[BLYP] HfTiNi2Cu2In2 [I-4] (remark: doubtful: it includes the strain energy of another functional's geometry): formation energy = -0.1 eV atom⁻¹
[GGA-PBEsol] UCo4Al [F-43m]: computed band-gap energy = 0.0 eV
[TASK] Hf-V-Ru-Ni compound HfVRuNi [P4mm]: average DOS within approximately ±0.2 eV of the Fermi level = 0.904 states/eV per atom, average electron speed at the Fermi level = 2.494 10⁵ m/s
[rev-vdW-DF2] indium gallium aluminum sulfide InGaAlS3 [Cm]: computed direct band gap = 1.483 eV
[PET-OMAD-S+D3(BJ) (machine-learned potential)] C2H4N2Se2 [P21/c], at 2 GPa: volume per atom = 11 A^3/atom
[LDA] FeGeNa2S4 [C2], ferromagnetic alignment: net magnetization = 0.5 Bohr magnetons per atom
[HSE] ordered Cd0.5Zn0.5Se0.25Te0.75 [P-4m2]: formation energy = -0.6 eV atom⁻¹
[r2SCAN+D3(BJ)] C4H8I4Sn [P-421c], at 6 GPa: unit-cell parameter a = 8.605 angstrom, c lattice constant = 6.737 angstrom, crystal density = 4.543 g/cm^3, nearest-neighbor distance averaged over all atoms = 1.387 angstrom, minimum first-shell distance around H = 1.081 angstrom, distance from hydrogen to the furthest atom in its first coordination sphere = 1.082 angstrom [measured: C4H8I4Sn (P-421c) at ambient pressure: a = 9.402, c = 7.405 Å (298 K, diffraction)]
[PBE0@PBE] HfZr3S8 [P-4m2]: computed band-gap energy = 2.6 eV
[LDA] magnesium zinc silicide MgZnSi [P63/mmc]: volume per atom = 17 A^3/atom
[SCAN+rVV10] strontium copper selenide SrCu2Se4 [I41/a]: formation energy = -0.7 eV atom⁻¹
[GGA-PBEsol] Cd2Hg2S3Se3Zn2 [P1], P1 ordering, 75% unlike pairs: computed band-gap energy = 0.3 eV
[rev-vdW-DF2] Po3Sb2 [R-3m]: volume per atom = 35 A^3/atom
[HSE] B-type O3Sc2 [C2/m]: unit-cell parameter a = 13.23 angstrom, length of lattice vector b = 3.189 angstrom, c lattice constant = 7.982 angstrom, crystal density = 4.151 g/cm^3, nearest-neighbor distance averaged over all atoms = 2.068 angstrom, conventional unit cell angle β = 100.6 deg [measured: density 4.163 g/cm³ (monoclinic)]
[PET-OMat-S (machine-learned potential)] V-Ru-Ir compound V5Ru4Ir [P4/mmm]: Hill shear modulus = 79.20 GPa, VRH-averaged elastic modulus E = 213.5 GPa, elastic stiffness constant C11 = 356.4 GPa, elastic stiffness constant C12 = 147.7 GPa, elastic stiffness constant C13 = 200.4 GPa, elastic stiffness constant C33 = 296.2 GPa
[GGA-PBEsol] Ir-Ni-Cu compound IrNi3Cu3 [I4mm]: crystal density = 11.57 g/cm^3, nearest-neighbor distance averaged over all atoms = 2.475 angstrom, unit-cell parameter a = 2.556 angstrom, c lattice constant = 24.55 angstrom, mean distance between the iridium site and the 12 closest atoms = 2.615 angstrom